SrFeO2 [#123] by LDA -> volume per atom 12.2 Å³ per atom [measured: volume 13.84 Å³/atom (diffraction)]
spinel cadmium gallium oxide by PBEsol -> volume per atom 11.5 Å³ per atom
SnMoS4 [#187], under biaxial strain of -0.75% in the (0001) plane by PET-MAD-S 1.6+D3(BJ) (machine-learned potential) -> volume per atom 19.8 Å³ per atom
niobia [#139] by PBE -> volume per atom 19.2 Å³ per atom [measured: Nb2O5 (C2/c): volume 11.91 Å³/atom (diffraction)]
SnSi11 [#8], under uniaxial strain of -1.5% in the [001] direction by PBE -> volume per atom 21.3 Å³ per atom
GeSi3C3Sn [P3m1] by PBEsol -> volume per atom 14.0 Å³ per atom
Al3Se2S [Cm] by PET-OMAD-S+D3(BJ) (machine-learned potential) -> volume per atom 22.3 Å³ per atom
WNb3S7Se [P3m1], at 1.5 GPa by GFN1-xTB (tight binding) -> volume per atom 16.2 Å³ per atom
MgSnZn2O4 [#12] by PBE -> volume per atom 12.3 Å³ per atom
PdPtCo2O4 [#12], under biaxial strain of -1% in the (010) plane by LDA -> volume per atom 9.7 Å³ per atom
IrTi [Pm-3m] by PBE -> volume per atom 15.2 Å³ per atom [measured: IrTi (P4/mmm): volume 15.21 Å³/atom (diffraction)]
zinc-blende Si0.5Ge0.5, under an applied pressure of 3 GPa by PBEsol -> volume per atom 20.7 Å³ per atom